DFT results

crystal  space group  method  remark  result  measured
VO(OH)  I4/m, No. 87  DFT-PBEsol  the magnetic order is undecided  maximum magnetic moment on an individual atom 1.40 μ_B; net magnetization 0.59 T; absolute value of the spin polarization at E_F 97 %; energetic preference for ferromagnetism over the lowest-lying alternative ordering 3 meV per magnetic atom  -
Fe₆Co₃Sn₇Ge₂  P6/mmm, No. 191  DFT-PBEsol  -  maximum magnetic moment on an individual atom 1.53 μ_B; net magnetization 0.00 T; absolute value of the spin polarization at E_F 0.00 %; energetic preference for ferromagnetism over the lowest-lying alternative ordering -9 meV per magnetic atom  -
AgNiO₂  P2₁/m, No. 11  DFT-r2SCAN  -  maximum magnetic moment on an individual atom 0.87 μ_B; net magnetization 0.00 T; absolute value of the spin polarization at E_F 0.00 %; energetic preference for ferromagnetism over the lowest-lying alternative ordering -5 meV per magnetic atom  AgNiO2 (2H hexagonal, charge-ordered sqrt3 x sqrt3 cell, P6322): ordered moment = 1.522 μB (for Ni, 4 K, neutron powder diffraction)
Cu₂Nb₇TcO₂₀F  Cm, No. 8  r²SCANh  -  maximum magnetic moment on an individual atom 1.61 μ_B; net magnetization 0.00 T; energetic preference for ferromagnetism over the lowest-lying alternative ordering -2 meV per magnetic atom  -
Pd₂FeGa  I4/mmm, No. 139  DFT-r2SCAN  -  maximum magnetic moment on an individual atom 3.27 μ_B; net magnetization 0.00 T; absolute value of the spin polarization at E_F 0.00 %; energetic preference for ferromagnetism over the lowest-lying alternative ordering -4 meV per magnetic atom  -
CuMg₄O₅  P-1, No. 2  r²SCAN+U  -  maximum magnetic moment on an individual atom 0.70 μ_B; net magnetization 0.00 T; energetic preference for ferromagnetism over the lowest-lying alternative ordering -1 meV per magnetic atom  -
BaSr2Fe2N4  Pnnm  DFT-r2SCAN  -  maximum magnetic moment on an individual atom 1.74 μ_B; net magnetization 0.00 T; energetic preference for ferromagnetism over the lowest-lying alternative ordering -292.9 meV per magnetic atom  -
AuCrS₂  R-3m, No. 166  r²SCAN+rVV10  -  maximum magnetic moment on an individual atom 2.72 μ_B; net magnetization 0.00 T; energetic preference for ferromagnetism over the lowest-lying alternative ordering -6 meV per magnetic atom  -
Ni₂CoGa  I4/mmm, No. 139  DFT-r2SCAN  -  maximum magnetic moment on an individual atom 1.70 μ_B; net magnetization 0.58 T; absolute value of the spin polarization at E_F 17 %; energetic preference for ferromagnetism over the lowest-lying alternative ordering 65 meV per magnetic atom  -
ScMn2Co2Ni2Sb3  I-4m2  DFT-r2SCAN  the magnetic order is undecided  maximum magnetic moment on an individual atom 3.77 μ_B; net magnetization 0.74 T; absolute value of the spin polarization at E_F 55 %; energetic preference for ferromagnetism over the lowest-lying alternative ordering 3 meV per magnetic atom  -
Nb₅VGe₅  I222, No. 23  DFT-r2SCAN  the magnetic order is undecided  maximum magnetic moment on an individual atom 0.22 μ_B; net magnetization 0.00 T; absolute value of the spin polarization at E_F 0.00 %; energetic preference for ferromagnetism over the lowest-lying alternative ordering 0.0 meV per magnetic atom  -
Pr₇CoNi₂₈Ru₆  P-6, No. 174  DFT-r2SCAN  4f moments left out; the magnetic order is undecided  maximum magnetic moment on an individual atom 1.96 μ_B; net magnetization 0.35 T; absolute value of the spin polarization at E_F 26 %; energetic preference for ferromagnetism over the lowest-lying alternative ordering 3.2 meV per magnetic atom  -
Ca₃Cu₁₂MgO₁₆  Fm-3, No. 202  DFT-HSE06  -  maximum magnetic moment on an individual atom 0.68 μ_B; net magnetization 0.00 T; energetic preference for ferromagnetism over the lowest-lying alternative ordering -47 meV per magnetic atom  -
Y16Si11Te  P-4  DFT-r2SCAN  the magnetic order is undecided  maximum magnetic moment on an individual atom 0.04 μ_B; net magnetization 0.02 T; absolute value of the spin polarization at E_F 20 %  -
NbON  P4/mmm, No. 123  r²SCAN+rVV10  the magnetic order is undecided  maximum magnetic moment on an individual atom 0.10 μ_B; net magnetization 0.05 T; absolute value of the spin polarization at E_F 55 %  -
BeGa₂₃Nb₅PO₄₈  P1, No. 1  DFT-r2SCAN  the magnetic order is undecided  maximum magnetic moment on an individual atom 0.41 μ_B  -
Pt₂AuCrO₆  C2/m, No. 12  r²SCAN+U  the magnetic order is undecided  maximum magnetic moment on an individual atom 2.48 μ_B; net magnetization 0.24 T; energetic preference for ferromagnetism over the lowest-lying alternative ordering 0.0 meV per magnetic atom  -
RbAg₇Al₇MoF₃₂  P1, No. 1  DFT-r2SCAN  the magnetic order is undecided  maximum magnetic moment on an individual atom 1.68 μ_B; net magnetization 0.06 T; energetic preference for ferromagnetism over the lowest-lying alternative ordering 0.0 meV per magnetic atom  -
WMn₂Be  Fm-3m, No. 225  DFT-PBEsol  -  maximum magnetic moment on an individual atom 1.06 μ_B; net magnetization 0.49 T; absolute value of the spin polarization at E_F 80 %; energetic preference for ferromagnetism over the lowest-lying alternative ordering 45 meV per magnetic atom  -
Y₃PuGe₃  R3c, No. 161  DFT-r2SCAN  -  maximum magnetic moment on an individual atom 4.90 μ_B; net magnetization 0.00 T; absolute value of the spin polarization at E_F 0.00 %; energetic preference for ferromagnetism over the lowest-lying alternative ordering -4 meV per magnetic atom  -
K₂NiAs₂  Cmcm, No. 63  DFT-r2SCAN  -  maximum magnetic moment on an individual atom 0.48 μ_B; net magnetization 0.00 T; absolute value of the spin polarization at E_F 0.00 %; energetic preference for ferromagnetism over the lowest-lying alternative ordering -11.8 meV per magnetic atom  -
Fe₂AlB₂  P4/mbm, No. 127  DFT-r2SCAN  -  maximum magnetic moment on an individual atom 1.57 μ_B; net magnetization 0.79 T; absolute value of the spin polarization at E_F 86 %; energetic preference for ferromagnetism over the lowest-lying alternative ordering 64 meV per magnetic atom  Fe2AlB2 (Cmmm): net moment = 0.48 μB/atom (at 2 K, by magnetometry, on a single crystal); Fe2AlB2 (orthorhombic Fe2AlB2 type, Cmmm): ordered moment = 1 μB (powder, for Fe, magnetometry)
TlFe(CO₃)(SeO₃)  R-3, No. 148  r²SCAN+U+rVV10  -  maximum magnetic moment on an individual atom 3.97 μ_B; net magnetization 0.00 T; energetic preference for ferromagnetism over the lowest-lying alternative ordering -21 meV per magnetic atom  -
Th₂C  P-3m1, No. 164  DFT-r2SCAN  -  maximum magnetic moment on an individual atom 0.08 μ_B; net magnetization 0.00 T; absolute value of the spin polarization at E_F 0.00 %  -